{"compound": "trigonal CdI4Pb", "space_group": "P3m1", "system": "+3.6% biaxial strain parallel to (0001), zero out-of-plane strain", "method": "PBE+D3(BJ)", "remark": "without LO-TO splitting", "highest zone-center phonon [cm⁻¹]": 125}
{"compound": "orthorhombic FeH4Li", "space_group": "Cmmm", "method": "GGA-PBE", "remark": "without LO-TO splitting", "highest zone-center phonon [cm⁻¹]": 1966}
{"compound": "orthorhombic GeIrPtSi", "space_group": "Pmn2_1", "method": "MACE-MPA-0 (machine-learned potential)", "remark": "without LO-TO splitting", "highest zone-center phonon [cm⁻¹]": 376}
{"compound": "trigonal magnesium antimonide (Mg3Sb2)", "space_group": "P-3m1", "system": "in the unit cell of Mg3Bi2", "method": "DFT-LDA", "remark": "without LO-TO splitting", "highest zone-center phonon [cm⁻¹]": 232}
{"compound": "trigonal Al2AsP", "space_group": "P3m1", "system": "-3% [0001] uniaxial strain", "method": "GGA-PBEsol", "remark": "without LO-TO splitting", "highest zone-center phonon [cm⁻¹]": 429}
{"compound": "RuCo2Si6", "space_group": "I4/mmm", "method": "PET-OMat-S (machine-learned potential)", "remark": "without LO-TO splitting", "highest zone-center phonon [cm⁻¹]": 367}
{"compound": "B19′ NiTi", "system": "-4.5% biaxial strain parallel to (010), zero out-of-plane strain", "method": "GGA-PBE", "remark": "without LO-TO splitting", "highest zone-center phonon [cm⁻¹]": 297}
{"compound": "rhombohedral AlInO3", "space_group": "R-3c", "method": "GGA-PBEsol", "remark": "without LO-TO splitting", "highest zone-center phonon [cm⁻¹]": 703}
{"compound": "cubic Mg3O4Zn", "space_group": "Pm-3m", "system": "+2% biaxial strain parallel to (001), zero out-of-plane strain", "method": "GGA-PBE", "remark": "without LO-TO splitting", "highest zone-center phonon [cm⁻¹]": 498}
{"compound": "tetragonal Hg7S5Se2", "space_group": "I-4m2", "method": "PET-MAD-S 1.6+D3(BJ) (machine-learned potential)", "remark": "without LO-TO splitting", "highest zone-center phonon [cm⁻¹]": 255}
{"compound": "indium arsenide (InAs)", "system": "+2.25% biaxial strain parallel to (110)", "method": "GGA-PBE", "remark": "without LO-TO splitting", "highest zone-center phonon [cm⁻¹]": 196, "experiment": "unstrained InAs (F-43m): highest zone-centre phonon = 221.8 cm⁻¹ (polycrystal, 295 K, micro-Raman)"}
{"compound": "15R-silicon carbide", "system": "+0.5% biaxial strain parallel to (0001)", "method": "GGA-PBEsol", "remark": "without LO-TO splitting", "highest zone-center phonon [cm⁻¹]": 918, "experiment": "unstrained SiC (15R, R3m): highest zone-centre phonon = 965 cm⁻¹ (Raman)"}
{"compound": "tetragonal Na3NbO8", "space_group": "I-42m", "method": "GGA-PBEsol", "remark": "without LO-TO splitting", "highest zone-center phonon [cm⁻¹]": 904}
{"compound": "orthorhombic AlN3Sc2", "space_group": "Immm", "method": "GGA-PBEsol", "remark": "without LO-TO splitting", "highest zone-center phonon [cm⁻¹]": 624}
{"compound": "trigonal AlO3Y", "space_group": "P3m1", "method": "SevenNet-l3i5 (machine-learned potential)", "remark": "without LO-TO splitting", "highest zone-center phonon [cm⁻¹]": 743}
{"compound": "hexagonal AuRbTe2", "space_group": "P6_3/mmc", "method": "GGA-PBEsol", "remark": "without LO-TO splitting", "highest zone-center phonon [cm⁻¹]": 129}
{"compound": "Pb2SSe", "system": "sheet, +2% uniaxial strain in its plane, at right angles to a shortest lattice vector, other dimensions held", "method": "PET-OMat-S (machine-learned potential)", "remark": "without LO-TO splitting", "highest zone-center phonon [cm⁻¹]": 239}
{"compound": "Ti3V3GeSi2", "space_group": "P-6", "method": "SevenNet-0 (machine-learned potential)", "remark": "without LO-TO splitting", "highest zone-center phonon [cm⁻¹]": 412}
{"compound": "tetragonal In4PSb3", "space_group": "P-4m2", "method": "GGA-PBEsol", "remark": "without LO-TO splitting", "highest zone-center phonon [cm⁻¹]": 271}
{"compound": "orthorhombic BaO6SnSrTi", "space_group": "Pmmm", "method": "rigid-ion Morse (force field)", "remark": "without LO-TO splitting", "highest zone-center phonon [cm⁻¹]": 751}
{"compound": "ScReC2", "space_group": "P63/mmc", "method": "PET-OMat-S (machine-learned potential)", "remark": "without LO-TO splitting", "highest zone-center phonon [cm⁻¹]": 773}
{"compound": "B2 RuTi", "space_group": "Pm-3m", "method": "GGA-PBE", "remark": "without LO-TO splitting", "highest zone-center phonon [cm⁻¹]": 220}
{"compound": "SiSn", "space_group": "P63mc", "method": "GGA-PBE", "remark": "without LO-TO splitting", "highest zone-center phonon [cm⁻¹]": 335}
{"compound": "orthorhombic BInN2", "space_group": "Amm2", "method": "rev-vdW-DF2", "remark": "without LO-TO splitting", "highest zone-center phonon [cm⁻¹]": 1312}
{"compound": "tetragonal MgO3Zn2", "space_group": "I-4m2", "system": "+2.4% biaxial strain parallel to (001)", "method": "rigid-ion Morse (force field)", "remark": "without LO-TO splitting", "highest zone-center phonon [cm⁻¹]": 632}
{"compound": "cubic Laves phase Ir2Y", "method": "GGA-PBEsol", "remark": "without LO-TO splitting", "highest zone-center phonon [cm⁻¹]": 225}
{"compound": "trigonal S2SeTeZn4", "space_group": "P3m1", "method": "MACE-MPA-0 (machine-learned potential)", "remark": "without LO-TO splitting", "highest zone-center phonon [cm⁻¹]": 303}
{"compound": "tetragonal FeMn", "space_group": "P4/mmm", "system": "+2.4% strain along the [001] axis, no transverse cell relaxation", "method": "MACE-MPA-0 (machine-learned potential)", "remark": "without LO-TO splitting", "highest zone-center phonon [cm⁻¹]": 121}
{"compound": "2H-aluminum phosphide", "system": "+2% strain along the [1-100] axis, no transverse cell relaxation", "method": "BLYP", "remark": "without LO-TO splitting", "highest zone-center phonon [cm⁻¹]": 402}
{"compound": "hexagonal rhenium trioxide (ReO3)", "space_group": "P6_322", "system": "+3% biaxial strain parallel to (0001)", "method": "r²SCAN", "remark": "without LO-TO splitting", "highest zone-center phonon [cm⁻¹]": 878}
{"compound": "L12 NbCo3", "space_group": "Pm-3m", "system": "-3% biaxial strain in the (001) plane", "method": "AM05", "remark": "without LO-TO splitting", "highest zone-center phonon [cm⁻¹]": 300}
{"compound": "cubic AgMg2Zn", "space_group": "Fm-3m", "method": "PET-OMAD-S (machine-learned potential)", "remark": "without LO-TO splitting", "highest zone-center phonon [cm⁻¹]": 243}